When Al4Ga3AuCu6O14 in R3 is calculated with DFT (r2SCAN), the formation enthalpy is -1.92 eV/atom. We ran r2SCAN+rVV10 on Sn3Ge20 in Pm-3n and found that its formation enthalpy is 0.08 eV/atom. We ran DFT (PBEsol) on ZrYAs2 in R-3m and found that its formation enthalpy is -1.39 eV/atom. When tetragonal YOF is calculated with DFT (r2SCAN), the formation enthalpy is -4.19 eV/atom. In the lab, YOF (R-3m) shows a formation enthalpy of -1235 kJ/mol (powder, 298 K, oxide melt drop solution calorimetry). When Pb3Bi24ThTe12Se12S4 in Cm is calculated with r2SCAN+rVV10, the formation enthalpy is -0.40 eV/atom. We ran r2SCAN+rVV10 on chalcopyrite InCuTe2 and found that its formation enthalpy is -0.33 eV/atom. Measurements on it find a formation enthalpy of -107.1 kJ/mol. When Sc3SbTe3 in I4_132 is calculated with r2SCAN+rVV10, the formation enthalpy is -1.34 eV/atom. When K2B3N4H in P21/c is calculated with DFT (r2SCAN), the formation enthalpy is -0.95 eV/atom. We ran PBE0 on CaBaLi3PN4 in P2_1 and found that its formation enthalpy is -0.86 eV/atom. When Ag12Mo4O17 in P2/m is calculated with DFT (r2SCAN), the formation enthalpy is -1.10 eV/atom. When Zr2Hf4Tl3N4 in P6_3/mmc is calculated with DFT (r2SCAN), the formation enthalpy is -1.14 eV/atom. When Zn2La4KGeAsO5 in P2_1/m is calculated with DFT (r2SCAN), the formation enthalpy is -2.43 eV/atom. We ran r2SCAN+rVV10 on CuSr2AsTe in P6_3/mmc and found that its formation enthalpy is -1.34 eV/atom. We ran hybrid DFT (HSE06) on CuGaSnS4 in I-4 and found that its formation enthalpy is -0.58 eV/atom. We ran DFT (r2SCAN) on Rb3B4C32 in P2/m and found that its formation enthalpy is -0.07 eV/atom. We ran DFT (r2SCAN) on Pr2Co3Ge5 in Ibam and found that its formation enthalpy is -0.52 eV/atom. We ran DFT (r2SCAN) on Zr2Sc3KS6 in R-3m and found that its formation enthalpy is -1.89 eV/atom. When Na8Ti8S31 in P1 is calculated with r2SCAN+rVV10, the formation enthalpy is -1.15 eV/atom. We ran PBE0 on RuK4Sb3F24 in Pmmm and found that its formation enthalpy is -2.57 eV/atom. When Al5As3S3 in P3m1 is calculated with r2SCAN+rVV10, the formation enthalpy is -0.77 eV/atom. We ran HSEsol on monoclinic TaLaO4 and found that its formation enthalpy is -3.44 eV/atom. When wurtzite AlP in P6_3mc is calculated with hybrid DFT (HSE06), the formation enthalpy is -0.73 eV/atom. Measurements on AlP (F-43m) find a formation enthalpy of -39.3 kcal/mol (298 K). When CuZr7C6 in R-3 is calculated with DFT (r2SCAN), the formation enthalpy is -0.80 eV/atom. When CoMnTi in Imma is calculated with DFT (r2SCAN), the formation enthalpy is -0.26 eV/atom.